## Co1 Ga5 Nb1 (P4/mmm)
r2SCAN results
atomic volume: 15.2 Å³/atom

## Au1 Bi4 O28 Rh1 Sn6 Y4 (P1)
r²SCANh results
atomic volume: 13.0 Å³/atom

## Ac1 La1 N2 (Cm)
r²SCAN+rVV10 results
atomic volume: 19.8 Å³/atom

## Al8 Sc1 Th3 (P6/mmm)
r2SCAN results
atomic volume: 22.7 Å³/atom

## Be4 Cd1 Se8 Zn3 (Pm)
r2SCAN results
atomic volume: 20.5 Å³/atom

## strontium peroxide (I4/mmm)
HSE06 results
atomic volume: 14.0 Å³/atom
lab value: volume 13.76 Å³/atom (diffraction)

## Ga16 Ni7 Pt1 S32 (Cm)
r²SCAN+rVV10 results
atomic volume: 19.4 Å³/atom

## Ir2 Tc1 W1 (Ama2)
r2SCAN results
atomic volume: 14.5 Å³/atom

## Ca2 Cl1 N2 Nd1 (P3̄m1)
vdW-DF-cx results
atomic volume: 18.0 Å³/atom

## Hf5NbC5 (C2/m)
r2SCAN results
atomic volume: 13.3 Å³/atom

## Ba4 Cs3 K3 O12 Ta2 (F222)
r²SCAN+rVV10 results
atomic volume: 19.6 Å³/atom

## O10 Sb3 Ta1 (P1)
r2SCAN results
atomic volume: 11.7 Å³/atom

## Hf4 Mg1 N2 S4 (P2/m)
r2SCAN results
atomic volume: 16.3 Å³/atom

## Hf2 N1 Sb2 (P3̄m1)
revTPSS results
atomic volume: 19.8 Å³/atom

## Ge24 Ta11 Zr1 (C222)
r2SCAN results
atomic volume: 16.2 Å³/atom

## Na2 Se2 Si1 Te1 (Cmc2₁)
r2SCAN results
atomic volume: 31.0 Å³/atom